Computed values

Calculations on the (11-20) surface of ordered In0.5Ga0.5P0.5As0.5 (P3m1, No. 156) (4.1-Å-thick slab) with DFT (PBEsol) yield an electron affinity (EA) of 3.76 eV. Calculations on the (110) surface of rock-salt CaTe (Fm-3m) (8.9 Å film) with DFT-LDA yield an electron affinity (EA) of 3.16 eV. Experiment gives CaTe (Fm-3m) an electron affinity of 3.53 eV (temperature dependence of conductivity and thermionic emission). With DFT (PBE), we obtain for the (11-20) surface of PbSiC2 (P3m1) (6.8 Å film) an electron affinity (EA) of 4.48 eV. With r2SCAN meta-GGA, we obtain for the (10-10) surface of AcN (P6_3mc, No. 186) (11.0-Å-thick slab) an electron affinity (EA) of 1.60 eV. With DFT (PBE), we obtain for the (11-20) surface of La3LuO6 (P3m1, No. 156) (7.7-Å-thick slab) an electron affinity (EA) of 1.33 eV. Calculations on the (0 0 1) surface of monoclinic ZrO2 (P2_1/c, No. 14) (10.6-Å-thick slab) with DFT (PBEsol) yield an electron affinity (EA) of 3.28 eV. Experiment gives ZrO2 (phase not stated) an electron affinity of 2.4 eV. Calculations on the (0 1 0) surface of Nb2O5 (Pmmn, No. 59) (12.9-Å-thick slab) with PW91 yield an electron affinity (EA) of 4.80 eV. As measured, Nb2O5 (phase not stated) has an electron affinity of 4.33 eV. With DFT (PBEsol), we obtain for the (11-20) surface of ScZnAlO4 (R3m) (6.4 Å film) an electron affinity (EA) of 2.97 eV. Calculations on the (11-20) surface of wurtzite CdS (P6_3mc, No. 186) (10.3-Å-thick slab) with DFT (PBE) yield an electron affinity (EA) of 4.26 eV. Experiment gives CdS (P63mc) an electron affinity of 4.5 eV (n-type). With DFT (PBE), we obtain for the (11-20) surface of SrTiNi2Sb2 (R3m, No. 160) (4.3-Å-thick slab) an electron affinity (EA) of 3.26 eV. With rev-vdW-DF2, we obtain for a 2D slab of BN (P-6m2, No. 187) (5 monolayers) an electron affinity (EA) of 1.63 eV. When BN (cubic, F-43m) is measured, the electron affinity is -0.3 eV. Calculations on the (001) surface of MgHf2O5 (Cmcm) (10.4 Å film) with DFT (PBEsol) yield an electron affinity (EA) of 1.80 eV. Calculations on the (100) surface of baddeleyite-type TiO2 (P21/c) (4.7 Å film) with r2SCAN meta-GGA yield an electron affinity (EA) of 5.15 eV. In the lab, TiO2 (phase not stated) shows an electron affinity of 3.9 eV. With PBE+D3(BJ), we obtain for a 2D slab of ordered Mg0.5Zn0.5Cl2 (P2/m, No. 10) (layer number N = 1) an electron affinity (EA) of 3.31 eV. Calculations on a neutral missing S atom (next to 2 Nb and 1 W) in a sheet of NbWReS6 (calculated in a cell of 27 atoms) with DFT (PBE) yield an electron affinity (EA) of 4.53 eV. Calculations on the (100) surface of SrYCoO4 (I4mm) (3.7 Å film) with r²SCAN+rVV10 yield an electron affinity (EA) of 2.55 eV.